Simulation summary

## Cu5Na3O4 (Cm, No. 8), (001) in-plane biaxial strain of -2.4%
HSEsol results
theoretical band-gap energy: 2.2 eV

## InAlHgO2Se2 (C2, No. 5)
HSE06@PBE results
theoretical band-gap energy: 1.7 eV

## carobbiite (potassium fluoride)
LDA results
theoretical band-gap energy: 6.4 eV
expt.: band gap = 10.9 eV (rocksalt, 80 K, direct, Γ15(3/2)-Γ1 interband threshold, optical absorption)

## Cu2NiCo (Pmm2, No. 25)
WC results
theoretical band-gap energy: 0.0 eV

## HgPbS2 (P3m1, No. 156), same cell size and shape as PbCdS2
PBE results
theoretical band-gap energy: 0.6 eV

## CdZnSe2 (P-4m2)
r2SCAN results
theoretical band-gap energy: 1.3 eV
expt.: CdZnSe2 (alloy, F-43m): band gap = 2.1 eV (experimental value quoted from Adachi's 2009 compilation)

## MoAg6 (Fm-3m), -1.5% uniaxial strain along [111]
WC results
theoretical band-gap energy: 0.0 eV

## Sr2LaNbO6 (P4/mmm)
HSE06 results
theoretical band-gap energy: 0.0 eV

## hafnium titanate (HfTiO4) (P-4m2, No. 115), under an applied pressure of 3 GPa
GLLB-SC results
theoretical band-gap energy: 4.4 eV
expt.: HfTiO4 (orthorhombic, Pbcn): optical gap = 3.42 eV (film, as deposited, indirect allowed transition, XPS Hf:Ti 0.48:0.52, optical absorption)

## MgCd2HgSe4 (Pmm2), +1.5% uniaxial strain along [010]
HSE06@PBE results
theoretical band-gap energy: 1.2 eV

## 2H-silicon carbide (P63mc, No. 186), +2% equibiaxial strain in (11-20), other strain components zero
HSE06@PBE results
theoretical band-gap energy: 3.1 eV
expt.: unstrained SiC (2H, P63mc): band gap = 3.2 eV

## SnGeO2, sheet, -1.2% uniaxial strain along a shortest lattice vector
WC results
theoretical band-gap energy: 2.9 eV

## Li8SiGeO8 (Amm2, No. 38), uniaxial ε_[010] = +1%, ε_⊥ = 0
PBEsol results
theoretical band-gap energy: 4.3 eV

## ZnMgSe2 (Cm, No. 8)
PBE0@PBE results
theoretical band-gap energy: 3.6 eV

## PbGeO2 (Cm, No. 8), under an applied pressure of 8 GPa
LDA results
theoretical band-gap energy: 1.0 eV

## Mo3B (Cmcm, No. 63)
PBE results
theoretical band-gap energy: 0.0 eV